DFT results

With PBEsol, we obtain for dihafnium nitride (Hf$_2$N) in P$\bar{3}$m1 a volume of 15 Å³ per atom.
With r2SCAN+U, we obtain for Ba$_3$Cu$_{26}$O$_{16}$ in C222 a volume of 15 Å³ per atom.
With r2SCAN+rVV10, we obtain for 3R-copper indium oxide a volume of 14 Å³ per atom. Experiment gives it a volume of 13.60 Å³/atom (diffraction).
Calculations on Hg$_2$O$_3$Tl in Pmmn with PBEsol yield a volume of 17 Å³ per atom.
With r²SCAN, we obtain for Be$_4$Ge$_4$Hf$_3$Ta in P$\bar{3}$m1 a volume of 14 Å³ per atom.
With r2SCAN+U, we obtain for Cu$_6$In$_3$Lu$_2$O$_{12}$Sc in R$\bar{3}$ a volume of 14 Å³ per atom.
With r2SCAN+rVV10, we obtain for As$_4$Gd$_2$SrTh in P2/c a volume of 27 Å³ per atom.
Calculations on Ta10Co10AlGe9 in P-4 with r²SCAN yield a volume of 15 Å³ per atom.
Calculations on BrFOTi in Cmcm with r2SCAN+rVV10 yield a volume of 18 Å³ per atom.
Calculations on O$_9$Sn$_5$ in P2/m with r²SCAN yield a volume of 13 Å³ per atom.
With r²SCAN, we obtain for tetragonal thallium indium selenide a volume of 29 Å³ per atom. Experimentally, it has a volume of 27.90 Å³/atom (diffraction).
With r2SCAN+U, we obtain for HgNiO$_3$ in P6$_3$/m (no spin) a volume of 12 Å³ per atom.
With r²SCAN, we obtain for Ba3Al6Si2O16 in C2 a volume of 15 Å³ per atom.
Calculations on Zn2InNS2 in Imm2 with r2SCAN+rVV10 yield a volume of 18 Å³ per atom.
With SCAN, we obtain for Nb$_2$O$_7$Tl$_2$ in Imma a volume of 14 Å³ per atom.
With HSE06, we obtain for zinc blende ruthenium monocarbide a volume of 11 Å³ per atom.